Compound	Space group	Theory	Bulk modulus [GPa]	experimental value
Ca2MgSe3	P-3m1	PET-OMAD-S (machine-learned potential)	53	-
zinc-blende CdSe	-	GGA-PBEsol	52	CdSe (P63mc): bulk modulus = 53.4 GPa
YNbO4	P2/c	GGA-PBEsol	161	-
In3GaAlSb5	Cm	GGA-PBEsol	46	-
Pb4SnSe2Te3	R3m	GFN1-xTB (tight binding)	99	-
Mg4CdZnO6	C2/m	GGA-PBEsol	157	-
ZrAl2B6	R-3m	r²SCAN	201	-
Au9InSb2	P-3m1	MACE-MPA-0 (machine-learned potential)	102	-
Ca2Au2AsP	P3m1	PET-MAD-S 1.6 (machine-learned potential)	68	-
TaTiW2	P2/m	GGA-PBEsol	235	-
Hf2InN	R3m	GGA-PBEsol	155	-
Ga5AlN5As	P3m1	PET-MAD-S 1.6 (machine-learned potential)	151	-
Ti5WC3	P3m1	GGA-PBEsol	168	-
YZr3	Pmm2	MACE-MPA-0 (machine-learned potential)	79	-
ordered Ga0.8Al0.2Sb	I-4	PET-OMAD-S (machine-learned potential)	49	-
Y2AgAu	Fm-3m	GGA-PBEsol	86	-
TiGe2O6	P-31m	LDA	248	-
Hf4Si2AsPTe4	I-42m	HSE06+D3(BJ)	72	-
K3RbPd2H4	Amm2	GGA-PBEsol	18	-
CaOBr	C2/m	GGA-PBEsol	14	-
KGaPH	P3m1	LDA	42	-
ordered Mg0.4Zn0.6O	R3m	rigid-ion Morse (force field)	138	-
MgAg2GeS4	P-42m	GGA-PBEsol	65	-
MgBe3Se4	P-43m	GGA-PBEsol	70	-